Calculated properties

Crystal	Space group	Case	lab value	Functional	Remark	Calculated energy band gap [eV]
1T-zirconium diselenide	P-3m1	-	band gap 1.18 eV	DFT-LDA	-	0.0
ScAgCu2F8	I-4	+3.6% biaxial strain in the (001) plane	-	SCAN+rVV10	-	1.0
LiCN	Pnma	+2.4% shear strain between [001] and [010]	-	HSE06 hybrid DFT	-	7.4
La4Ni3O10Zn	P-1	-	-	HSE06 hybrid DFT	-	2.7
Al2C2CrTa3	P3m1	-	-	HSEsol	-	0.0
CoPd	Pnma	-	Pd0.5Co0.5 (alloy): band gap 0 eV (metallic, no gap)	DFT (PBEsol)	-	0.0
Dy2CuGa	P4/mmm	-0.75% uniaxial strain along [001]	-	PBEsol+SOC	not the ground state	0.0
alpha-AgGaO2	R-3m	-0.8% uniaxial strain along [0001]	unstrained AgGaO2 (α, delafossite, R-3m): band gap 2.38 eV	DSH	-	2.6
CoO4TiV	Cm	-	-	WC	-	0.0
Ag2MnO6Se	R3	-	-	PBE0-1/3	-	3.6
ordered Mg0.2Zn0.8S0.6Se0.4	Imm2	-	-	WC	-	1.9
fergusonite lutetium tantalate	C2/c	+1% (001) biaxial strain, out-of-plane dimension fixed	-	SCAN	-	4.6
K2SnHfSe4	P-1	-	-	BEEF-vdW	-	0.0
Ti5C2N3	Immm	+3% biaxial strain in the (001) plane	-	v2-sregTM	-	0.0
Al4Pt2TiW	Pmm2	-	-	HSE06 hybrid DFT	-	0.0
Na2Al2As3	P21/c	-1.2% biaxial strain in the (010) plane	-	HISS	-	2.1
D019 Ir3W	-	strained +2.25% in shear between [11-20] and [1-100]	-	DFT (PBEsol)	-	0.0
ordered Ba0.5Sr0.5Pb2	P2/m	-	-	HSE06 hybrid DFT	-	0.0
Ru7Ti2	Fmmm	+1.5% strain along the [001] axis, no transverse cell relaxation	-	HSE12s	-	0.0
AlCl6Cs2Tl	Fm-3m	(111)-plane biaxial strain: +0.75%	-	HSE06 hybrid DFT	-	4.9
AlAs3Ni12	P4/mmm	-	-	r2SCAN meta-GGA	-	0.0
InGa3P3Sb	P3m1	-	-	r²SCAN0	doubtful	0.9
Fe3N2	I4/mmm	-	-	OFR2	-	0.0
Ca2SnPbAsP	P4mm	-	-	HSE06 hybrid DFT	-	0.0
KPdAu3C6N6	P312	-	-	HSE06 hybrid DFT	doubtful: a missing or small moment may come from starting with too little spin, or none	0.0
Ca5O4Se	C2/m	-	-	GW (G0W0 from r²SCAN)	-	3.6
O30W6Zr7	P3	same cell size and shape as Ti7W6O30	-	vdW-DF3-opt1	-	0.0
Hf4Zr2FeAs2	Amm2	-3% uniaxial strain along [010], other dimensions held	-	HSE06 hybrid DFT	-	0.0
iridium monosilicide (IrSi)	P21/c	+2.4% (001) biaxial strain, out-of-plane dimension fixed	-	r²SCAN+SOC	-	0.0
Hf4Ti2SiGe3	Amm2	+2.4% uniaxial strain along [100]	-	r²SCAN+D3(BJ)	-	0.0
W2RuPd2Si4	P3m1	on the lattice of W2RuNi2Si4	-	HSE06 hybrid DFT	-	0.0
C4F2O2Tl	P-1	+1.5% strain along the [010] axis, no transverse cell relaxation	-	HSE06 hybrid DFT	doubtful: it relaxed to a cell whose proportions differ from the given one's by over 8%	4.5